Computed values

[HSE] AgCa5 (P4/mmm, #123): density of electronic states g(E) within roughly 0.4 eV on either side of the Fermi level = 0.795 states/eV per atom
[rVV10] Ge2SSeTe2 (P3m1): density of electronic states g(E) within roughly 0.4 eV on either side of the Fermi level = 0.597 states/eV per atom
[optB88-vdW] SrCaSb4 (P-1): density of electronic states g(E) within roughly 0.4 eV on either side of the Fermi level = 0.306 states/eV per atom
[GGA-PBEsol] Nb2Sc5O12 (C2/m, #12), -1% biaxial strain in the (100) plane: density of electronic states g(E) within roughly 0.4 eV on either side of the Fermi level = 0.057 states/eV per atom, E_strain = 1.949 meV per atom, direction-averaged in-plane stress σ_ip (positive for tension) = -2.823 GPa
[r²SCAN] Sn2CaGe2 (C2/m, #12): density of electronic states g(E) within roughly 0.4 eV on either side of the Fermi level = 0.265 states/eV per atom, highest zone-center phonon frequency of the computed cell = 175.9 cm^-1
[r²SCAN] Zn2FeMnY4C2 (I4/mmm, #139): density of electronic states g(E) within roughly 0.4 eV on either side of the Fermi level = 0.472 states/eV per atom, electron spin polarization in an energy window around E_F = -12.59 %, largest atomic spin magnetic moment = 2.693 μB
[r²SCAN] Al3Au5CoZr3 (Imm2, #44): density of electronic states g(E) within roughly 0.4 eV on either side of the Fermi level = 0.340 states/eV per atom
[r²SCAN] Sc7ZrAs4 (I-42m, #121): density of electronic states g(E) within roughly 0.4 eV on either side of the Fermi level = 0.710 states/eV per atom
[r²SCAN+rVV10] CrTe2 (Pa-3, #205): density of electronic states g(E) within roughly 0.4 eV on either side of the Fermi level = 0.647 states/eV per atom, electron spin polarization in an energy window around E_F = 7.12 %, largest atomic spin magnetic moment = 3.369 μB
[HSE] LaAgInGa2 (C2): density of electronic states g(E) within roughly 0.4 eV on either side of the Fermi level = 0.233 states/eV per atom
[GGA-PBEsol] Sn2Ir2Zn (C2/m, #12): density of electronic states g(E) within roughly 0.4 eV on either side of the Fermi level = 0.426 states/eV per atom
[HSE] CrAu2Pd (P4/mmm): density of electronic states g(E) within roughly 0.4 eV on either side of the Fermi level = 0.320 states/eV per atom, electron spin polarization in an energy window around E_F = 55.59 %, largest atomic spin magnetic moment = 4.047 μB
[HSE] CaIr2Ge2 (Fmmm): density of electronic states g(E) within roughly 0.4 eV on either side of the Fermi level = 0.222 states/eV per atom, highest zone-center phonon frequency of the computed cell = 281.9 cm^-1
[TASK] Ru3Cr (Pm-3m, #221): density of electronic states g(E) within roughly 0.4 eV on either side of the Fermi level = 1.062 states/eV per atom
[AM05] BaMg2Cu2 (Fmmm): density of electronic states g(E) within roughly 0.4 eV on either side of the Fermi level = 0.565 states/eV per atom
[HSE] Zn2Zr7HfMg2 (I4mm, #107): density of electronic states g(E) within roughly 0.4 eV on either side of the Fermi level = 0.614 states/eV per atom
[optB88-vdW] ZrLaGe (Fmmm, #69): density of electronic states g(E) within roughly 0.4 eV on either side of the Fermi level = 1.274 states/eV per atom
[SG4] ordered Zr0.5Ti0.5Ta5 (C2/m, #12): density of electronic states g(E) within roughly 0.4 eV on either side of the Fermi level = 1.395 states/eV per atom
[r²SCAN+D3(BJ)] Hf5InN4 (Pm): density of electronic states g(E) within roughly 0.4 eV on either side of the Fermi level = 0.261 states/eV per atom, G_H = 108.3 GPa, isotropic Young's modulus in the Voigt–Reuss–Hill (VRH) scheme = 271.1 GPa, highest zone-center phonon frequency of the computed cell = 567.9 cm^-1, energy relative to the composition-weighted average of In3N2 and Hf3N2 in their R-3m forms = -75.02 meV per atom, ν_VRH = 0.252
[r²SCAN] SnAlSeS (Ima2, #46): density of electronic states g(E) within roughly 0.4 eV on either side of the Fermi level = 0.292 states/eV per atom, highest zone-center phonon frequency of the computed cell = 468.5 cm^-1, energy relative to the composition-weighted average of AlSnS2 and AlSnSe2 in their I4/mcm forms = -0.457 meV per atom
[r²SCAN] La4SeO3 (Pm-3m, #221): density of electronic states g(E) within roughly 0.4 eV on either side of the Fermi level = 0.519 states/eV per atom, G_H = 56.83 GPa, isotropic Young's modulus in the Voigt–Reuss–Hill (VRH) scheme = 144.3 GPa, highest zone-center phonon frequency of the computed cell = 310.6 cm^-1, energy relative to the composition-weighted average of LaSe and LaO in their Fm-3m forms = 352.0 meV per atom, ν_VRH = 0.270
[GGA-PBEsol] WC-type VN (P-6m2): density of electronic states g(E) within roughly 0.4 eV on either side of the Fermi level = 0.234 states/eV per atom, direction-averaged Drude plasma frequency = 1.760 eV, Drude ħω_p (ab-plane component) = 1.806 eV, c-axis unscreened plasma energy = 1.664 eV, mean ρ_0 × λ over crystal directions = 47.95 10⁻¹⁶ Ω m², bulk resistivity × MFP, basal plane = 44.82 10⁻¹⁶ Ω m²; vs observed: VN (Fm-3m): plasma energy 6.4 eV (film, 300 nm, spectroscopic ellipsometry), plasma energy 8.04 eV (film, 295 K, Drude-Lorentz fit to published optical spectra)
[HSE06+D3(BJ)] TiMo3S6Te2 (P3m1): density of electronic states g(E) within roughly 0.4 eV on either side of the Fermi level = 0.110 states/eV per atom
[r²SCAN+D3(BJ)-ATM] Y2SbTe (C2/m, #12): density of electronic states g(E) within roughly 0.4 eV on either side of the Fermi level = 0.395 states/eV per atom
[r²SCAN] AgCuAu2Sc2 (I4/mmm, #139): density of electronic states g(E) within roughly 0.4 eV on either side of the Fermi level = 0.345 states/eV per atom
[LDA] Rh5W2Mo (Amm2, #38): density of electronic states g(E) within roughly 0.4 eV on either side of the Fermi level = 0.772 states/eV per atom
[optB88-vdW] Ba2MgInAu4Zn4 (C2/m): density of electronic states g(E) within roughly 0.4 eV on either side of the Fermi level = 0.441 states/eV per atom
[HSE] η-Mn3N2 (I4/mmm): density of electronic states g(E) within roughly 0.4 eV on either side of the Fermi level = 0.154 states/eV per atom, largest atomic spin magnetic moment = 3.931 μB; vs observed: ordered moment 3.4 μB (for Mn, 11 K, neutron powder diffraction)
[r²SCAN] Nb2SO3 (Pm, #6): density of electronic states g(E) within roughly 0.4 eV on either side of the Fermi level = 0.367 states/eV per atom
[GGA-PBEsol] PbGe5 (P-4m2): density of electronic states g(E) within roughly 0.4 eV on either side of the Fermi level = 0.146 states/eV per atom
[r²SCAN] Sc6As2PS3 (C2/m, #12): density of electronic states g(E) within roughly 0.4 eV on either side of the Fermi level = 0.390 states/eV per atom
[TM] Zr6CB5 (P4/mmm): density of electronic states g(E) within roughly 0.4 eV on either side of the Fermi level = 0.544 states/eV per atom